Computed values

formula & symmetry & system & experiment & method & remark & result \\
\hline
orthorhombic Pr$_2$Zn$_3$Ge$_6$ & No. 63 & - & - & r2SCAN & - & principal plasma energy ratio ħω_p,mid/ħω_p,max 0.95; integrated solar absorptance A$_{sol}$ of an optically flat surface 44 %; visible light transmittance of a film 10 nm thick 16 %; −Re(ε)/Im(ε) at a wavelength of 633 nm 0.00; reflectivity at 633 nm 54 %; reflectance difference between polarizations at 633 nm 7 points \\
orthorhombic BaAu$_3$Cd$_2$ (201) surface & No. 62 & - & - & r2SCAN & - & vacuum work function 3.18 eV \\
orthorhombic HfZr$_2$C$_2$ (012) surface & No. 70 & - & - & r2SCAN & - & E$_{surf}$ 2.24 J/m^2 \\
orthorhombic Ca$_3$Mo$_2$O$_7$ & No. 36 & - & - & r2SCAN & - & shear modulus G 67 GPa; modulus of elasticity 177 GPa \\
rhombohedral Ta$_2$Al$_4$C$_5$ & No. 166 & - & - & G0W0@r²SCAN & - & G0W0 electron lifetime at 2 eV 7.0 fs; G₀W₀ IMFP for 2 eV electrons 3.3 nm; G₀W₀ IMFP for 5 eV electrons 1.6 nm; G0W0 hole lifetime at 2 eV 9.9 fs; hole IMFP at 2 eV (G0W0) 3.6 nm \\
NiFeO(PO4) & Pnma & - & - & r²SCAN+U & - & B$_0$ 153 GPa \\
orthorhombic Cd$_4$TeSe$_3$ (100) surface & No. 25 & - & - & r²SCAN+rVV10 & - & E$_{surf}$ 0.44 J/m^2 \\
monoclinic Sc$_4$Ni$_2$In$_5$ (001) surface & No. 10 & ISPIN = 1 & - & r2SCAN & - & vacuum work function 4.00 eV \\
orthorhombic Mg$_4$Te$_3$Se & No. 25 & temperature: 300 & - & derived from AMSET without the carriers' screening of phonons (r²SCAN's bands fitted to HSE06's, with spin-orbit coupling), and from the phonons' Boltzmann equation (r²SCAN+rVV10) & - & peak p-type ZT at 600 K with the lattice thermal conductivity scaled from 300 K 0.056 \\
orthorhombic ZrMnAl & No. 38 & - & - & r²SCAN+rVV10 & the magnetic order is undecided & net spin moment 0.38 μB per atom \\
PtInGe & F-43m & - & - & Meep, on r²SCAN & - & WGP extinction ratio at 365 nm 29.2 dB; optical transmission through the wire-grid polarizer (WGP) at 365 nm 69 % \\
orthorhombic BaNiGe & No. 62 & - & volume 25.03 Å³/atom (293 K, diffraction) & r²SCAN+rVV10 & - & volume 24.7 Å³/atom \\